First-principles data

| Crystal | Symmetry | System | Method | Result | measured |
|---|---|---|---|---|---|
| In3GaAl2As6 | Cm, #8 | (001) biaxial strain, ε_∥ = +2.4%, ε_⊥ = 0 | HSE06 | theoretical band gap 0.88 eV | - |
| CaY2GaO | P4/mmm | - | r2SCAN | mean density of states in a window of roughly ±0.2 eV centred on E_F 0.387 states/eV per atom | - |
| orthorhombic MgSiN2 | Pna21, #33 | uniaxially strained by +0.8% along [001] | PBEsol | m_h* (harmonic average over directions) 1.423 mₑ; strain energy 0.557 meV per atom; uniaxial stress σ (positive in tension) 2.218 GPa | - |
| HfTiZr4Si4 | P4/m, #83 | - | PBEsol | mean density of states in a window of roughly ±0.2 eV centred on E_F 0.883 states/eV per atom | - |
| BaCdSbF | P4/nmm, #129 | - | r2SCAN | lattice parameter along the a axis 4.617 Å; cell parameter along the c axis 9.787 Å; ρ 6.217 g/cc; mean distance to the closest neighbouring atom 2.810 Å | a = 4.579 Å (single crystal, 200 K, single-crystal diffraction) |
| MnCoP2 | P4/mmm, #123 | pressure: 6 GPa | HSE06 | compression modulus 278 GPa | - |
| SmCoSn | P4/nmm, #129 | - | r2SCAN | net spin moment 2.39 μ_B/atom | - |
| C13H9BrN2O2S | P21/c, #14 | - | r2SCAN+D3(BJ)-ATM | formation energy from the elements -0.11 eV per atom | - |